At the r²SCAN level, a sheet of BiSbSe2Te shows a calculated min. direct gap of 1.365 eV.
According to TPSS, TiNbWN$_{3}$ in #44 has a calculated E$_{g}$ of 0.00 eV.
When SiSe2 (phase not stated) is measured, the band gap is 2.4 eV. According to GW (G₀W₀@PBE), SiSe2 in P3121 has a calculated E$_{g}$ of 2.37 eV.
At the PBEsol level, tetragonal CeCu2Ge2 in I4/mmm, #139 (remark: doubtful) shows an average DOS within approximately ±0.2 eV of the Fermi level of 1.168 states/eV per atom and a spin polarization near the Fermi level of 62.13 %.
According to GLLB-SC, CsO (cesium peroxide) in #71 (+1% uniaxial strain along [001]) has a m$_{e}$* of 0.75 m0.
According to MACE-MPA-0+D3(BJ) (machine-learned potential), GeSiO$_{4}$ in #65 (+3.38% shear strain between [001] and [100]) has a wavenumber of the lowest-lying optical phonon at the Brillouin zone centre (negative if imaginary) of 185.6 cm-1.
According to LDA, Zr$_{3}$Si$_{5}$C$_{8}$ in #81 (+1.5% biaxial strain in the (100) plane) has a lattice parameter c of 9.077 Å, a crystal density of 4.336 g/cm3, an average distance from each atom to its closest neighbor of 1.947 Å, a shortest center-to-vertex distance in the C coordination polyhedron of 1.893 Å, a first-shell C bond distance (max.) of 2.156 Å and a lattice strain Δd/d$_{0}$ of the (100) planes of -1.754 %.
Experiment gives SbTaO4 (Pnna) a volume of 13.37 Å³/atom (diffraction). At the PBE level, SbTaO$_{4}$ in #65 shows a mean atomic volume of 13.8 Å3/atom.
According to PBE, WMo in Cmmm has a ΔH$_{f}$ of 0.00 eV atom⁻¹.
According to SevenNet-l3i5 (machine-learned potential), monoclinic Hf2TiMoO8 in P2/m, #10 has a wavenumber of the lowest-lying optical phonon at the Brillouin zone centre (negative if imaginary) of -242.9 cm-1.
At the r2SCAN+D4 level, Mg$_{2}$Cu$_{3}$Au in #166 (remark: doubtful: it includes the strain energy of another functional's geometry) shows a ΔH$_{f}$ of -0.21 eV atom⁻¹.
According to PBE, TaMnRuAl in #216 (-1.5% biaxial strain in the (001) plane, other dimensions held) has a magnetization M of 0.24 μB per atom.